First-principles data

Calculations on NdMn2Si2 in I4/mmm with r²SCAN (remark: 4f moments left out) yield a maximum atomic magnetic moment μ_max of 3.44 Bohr magnetons, a magnetization of 0.00 T, an absolute spin polarisation at the Fermi level of 0.00 % and an energy advantage of parallel spin alignment over the best alternative arrangement of -84 meV per magnetic atom. As measured, NdMn2Si2 (I4/mmm) has an ordered moment of 2.83 μB (for Nd, 1.6 K, neutron diffraction) and a saturation moment per atom of 1.03 μB (ThCr2Si2 type, powder, 4.2 K, at 20 kOe, Faraday method).

With HSE06+D3, we obtain for molybdenum oxytrifluoride in Cmcm (remark: the magnetic order is undecided) a maximum atomic magnetic moment μ_max of 0.46 Bohr magnetons and a magnetization of 0.00 T.

Calculations on Cs24Pr7CrO24 in Cm with r2SCAN0 (remark: 4f moments left out; the magnetic order is undecided) yield a maximum atomic magnetic moment μ_max of 1.54 Bohr magnetons and a magnetization of 0.01 T.

Calculations on HfFeAl in Amm2 with r²SCAN (remark: the magnetic order is undecided) yield a maximum atomic magnetic moment μ_max of 2.42 Bohr magnetons, a magnetization of 0.00 T, an absolute spin polarisation at the Fermi level of 0.00 % and an energy advantage of parallel spin alignment over the best alternative arrangement of -8 meV per magnetic atom.

Calculations on Co2N in Pnnm with r²SCAN yield a maximum atomic magnetic moment μ_max of 1.10 Bohr magnetons, a magnetization of 0.00 T, an absolute spin polarisation at the Fermi level of 0.00 % and an energy advantage of parallel spin alignment over the best alternative arrangement of -28 meV per magnetic atom.

Calculations on K2Mn3I8 in R-3m with r2SCAN+U+rVV10 (remark: the magnetic order is undecided) yield a maximum atomic magnetic moment μ_max of 4.64 Bohr magnetons, a magnetization of 0.35 T and an energy advantage of parallel spin alignment over the best alternative arrangement of 0.0 meV per magnetic atom.

Calculations on Bi8NiSi7O28 in P1 with r²SCAN yield a maximum atomic magnetic moment μ_max of 1.74 Bohr magnetons and a magnetization of 0.04 T.

With r2SCAN+rVV10, we obtain for YGa in Cmcm a maximum atomic magnetic moment μ_max of 0.10 Bohr magnetons, a magnetization of 0.06 T, an absolute spin polarisation at the Fermi level of 42 % and an energy advantage of parallel spin alignment over the best alternative arrangement of 11 meV per magnetic atom.